Calculations on potassium octahydridotriborate (Cmcm, no. 63) with r²SCAN yield a unit-cell edge length b of 7.941 Å and a c-axis lattice parameter of 8.027 Å. Experimentally, it has a = 7.426, b = 8.081, c = 8.196 Å (298 K, diffraction, on the paper's own axes).
With r²SCAN, we obtain for platinum replacing rhodium in H4 Li3 Rh1 (Cmcm, no. 63) (on 1 of 8 sublattice sites) a unit-cell edge length b of 8.866 Å, a c-axis lattice parameter of 8.756 Å, an average of the 4 shortest interatomic distances from the doping site of 1.638 Å and a change in cell volume per atom of 0.870 %.
Calculations on C2 Hf4 Si1 (Cmcm, no. 63) with r²SCAN (remark: doubtful: two programs disagree under PBEsol) yield a unit-cell edge length b of 11.10 Å and a c-axis lattice parameter of 11.53 Å.
Calculations on Ba1 Co1 Ga2 (P2₁/m, no. 11) with r²SCAN yield a unit-cell edge length b of 7.050 Å, a c-axis lattice parameter of 6.338 Å, a ρ of 6.439 g/cc, an average nearest-neighbour interatomic distance of 2.625 Å and a mean Co–neighbor distance (6 nearest neighbors) of 2.461 Å.
With HSE, we obtain for digallium tetraiodide (C2, no. 5) (remark: doubtful) a unit-cell edge length b of 8.738 Å.
With r²SCAN, we obtain for nitrogen replacing oxygen (site 6 of 6) in I2 Mn1 O6 (P2₁, no. 4) (dopant: N, 8.33%) (remark: not the ground state; doubtful) a unit-cell edge length b of 5.073 Å, a ⟨dNN⟩ at the dopant site of 1.882 Å and a change in cell volume per atom of -2.701 %.
Calculations on Ca1 Ni1 Si2 (Cmcm, no. 63) with GGA-PBEsol yield a unit-cell edge length b of 6.663 Å, a ρ of 3.828 g/cc, an average nearest-neighbour interatomic distance of 2.480 Å and a mean Ni–neighbor distance (6 nearest neighbors) of 2.320 Å.
With HSE06+D3, we obtain for a sheet of F6 Mg1 Mo1 (C2/m, no. 12) (1-layer) (remark: doubtful: two programs disagree under rVV10) a unit-cell edge length b of 7.832 Å.
With r²SCAN, we obtain for magnesium replacing thallium in Pd3 Se4 Tl2 (Fmmm, no. 69) (on 1 of 8 sublattice sites) (remark: doubtful: two programs disagree under PBEsol) a unit-cell edge length b of 11.19 Å and a c-axis lattice parameter of 12.78 Å.
Calculations on indium replacing zinc in I1 Sb1 Zn1 (C2/c, no. 15) (on 1 of 10 sublattice sites) with r²SCAN+D3(BJ) yield a unit-cell edge length b of 21.03 Å, an average of the 4 shortest interatomic distances from the doping site of 2.865 Å and a change in cell volume per atom of 1.996 %.
With r²SCAN, we obtain for RbGaF3 (P-1) (remark: doubtful) a unit-cell edge length b of 6.668 Å, an average nearest-neighbour interatomic distance of 2.024 Å and a minimum nearest-neighbour distance of 1.823 Å.
With r²SCAN, we obtain for titanium replacing copper in orthorhombic CZGeS (on 1 of 8 sublattice sites) (remark: doubtful: the cells may differ in a second way, such as a distortion that only some of them made, so their differences needn't come from the stated change) a unit-cell edge length b of 6.671 Å, an average of the 4 shortest interatomic distances from the doping site of 2.348 Å and a change in cell volume per atom of 2.974 %.
Calculations on tellurium replacing sulfur (next to 2 As) in diarsenic pentasulfide (Fdd2, no. 43) (dopant: Te, 3.33%) with HSE yield a unit-cell edge length b of 23.20 Å and an average of the 2 shortest interatomic distances from the doping site of 2.602 Å.
Calculations on indium replacing platinum (next to 6 Se) in Pt1 Se1 Te1 (C2/m, no. 12) (dopant: In, 25%) with r²SCAN+D3(BJ) yield a unit-cell edge length b of 3.948 Å, a c-axis lattice parameter of 12.60 Å, an average of the 6 shortest interatomic distances from the doping site of 2.728 Å and a change in cell volume per atom of 3.360 %.
Calculations on Ge2 Ir1 Mn2 Sc3 Sn1 (Amm2, no. 38) with r²SCAN (remark: doubtful: two programs disagree under PBEsol) yield a unit-cell edge length b of 11.89 Å.
With r²SCAN, we obtain for Ba3PtPd4Au4 (P2) a unit-cell edge length b of 5.682 Å, a ρ of 11.68 g/cc, an average nearest-neighbour interatomic distance of 2.891 Å, a conventional unit cell angle β of 109.5 deg and a mean Pt–neighbor distance (6 nearest neighbors) of 2.858 Å.
With GGA-PBEsol, we obtain for Cd1 Hg1 In8 Sb8 Se2 (Cm, no. 8) (remark: doubtful: the k-mesh, or the interpolation on it, may be too coarse) a unit-cell edge length b of 4.610 Å and a c-axis lattice parameter of 7.884 Å.
With rVV10, we obtain for AgNCO (Cmcm) a unit-cell edge length b of 11.04 Å and a c-axis lattice parameter of 5.952 Å. As measured, it has a = 3.88, b = 10.752, c = 5.804 Å (crystal structure redetermination, on the paper's own axes).
Calculations on oxygen replacing fluorine (site 1 of 4) in Au3 F8 (P2₁/c, no. 14) (dopant: O, 6.25%) with r²SCAN+D3(BJ) yield a unit-cell edge length b of 10.50 Å, an average of the 2 shortest interatomic distances from the doping site of 1.923 Å and a change in cell volume per atom of -1.751 %.
Calculations on Sn substituting for Sb (site 1 of 2) in FrRbSb3 (Fmmm) (1 in 18) with r²SCAN (remark: doubtful) yield a unit-cell edge length b of 11.13 Å.
With r²SCAN, we obtain for AgBiSF2 (Cmcm) (remark: doubtful) a unit-cell edge length b of 14.14 Å.
With r²SCAN+rVV10, we obtain for Ga substituting for As (6-fold site) in α-As2Te3 (C2/m) (1 in 12) a unit-cell edge length b of 4.018 Å, a c-axis lattice parameter of 9.974 Å, an average of the 6 shortest interatomic distances from the doping site of 2.842 Å and a change in cell volume per atom of -0.685 %.
With r²SCAN, we obtain for iodine replacing bromine in a sheet of At2 Br1 (on 1 of 12 sublattice sites) a unit-cell edge length b of 12.79 Å, a height difference Δz between the highest and lowest atoms of 4.518 Å, an average of the 2 shortest interatomic distances from the doping site of 2.998 Å and a change in the in-plane area per atom of 0.143 %.
Calculations on Ge4 La1 Rh2 Y1 (C2/m, no. 12) with r²SCAN yield a unit-cell edge length b of 8.925 Å and a c-axis lattice parameter of 4.360 Å.
Calculations on Bi substituting for Te (next to 2 Ac, 3 Na and 1 Sb) in Na2AcSbTe4 (P2/m) (1 in 16) with r²SCAN (remark: doubtful: the cells may differ in a second way, such as a distortion that only some of them made, so their differences needn't come from the stated change) yield a unit-cell edge length b of 4.711 Å and a change in cell volume per atom of 1.922 %.
Calculations on Zn substituting for Pt (next to 4 Co and 8 Pt) in CoPt3 (Pmmm) (16.7% Zn) with r²SCAN (remark: doubtful) yield a unit-cell edge length b of 3.827 Å and a c-axis lattice parameter of 5.473 Å.
Calculations on lead replacing antimony (site 4 of 4) in Sb4 Te3 (C2/m, no. 12) (on 1 of 24 sublattice sites) with r²SCAN+D3(BJ) yield a unit-cell edge length b of 4.282 Å and an average of the 6 shortest interatomic distances from the doping site of 3.202 Å.
With r²SCAN, we obtain for arsenic replacing bismuth in Bi2 Cs1 K1 Pb2 (Cm, no. 8) (on 1 of 12 sublattice sites) a unit-cell edge length b of 6.968 Å, a c-axis lattice parameter of 7.146 Å, an average of the 6 shortest interatomic distances from the doping site of 3.424 Å and a change in cell volume per atom of -0.684 %.
Calculations on As1 F1 O1 (P2₁, no. 4) with rVV10 yield a unit-cell edge length b of 4.504 Å, a c-axis lattice parameter of 5.541 Å and a conventional unit cell angle β of 95.59 deg.
Calculations on rhenium replacing molybdenum in alpha-molybdic anhydride (dopant: Re, 25%) with r²SCAN+rVV10 yield a unit-cell edge length b of 3.720 Å, a c-axis lattice parameter of 3.758 Å and an average of the 4 shortest interatomic distances from the doping site of 1.837 Å.
Calculations on As3 Cu1 O8 (C2/m, no. 12) with GGA-PBEsol (remark: doubtful) yield a unit-cell edge length b of 5.300 Å and a c-axis lattice parameter of 7.393 Å.
With r²SCAN, we obtain for B substituting for Be in BeH2O2 (P212121) (1 in 8) a unit-cell edge length b of 4.678 Å, a c-axis lattice parameter of 7.004 Å, an average of the 4 shortest interatomic distances from the doping site of 1.482 Å and a change in cell volume per atom of 3.976 %.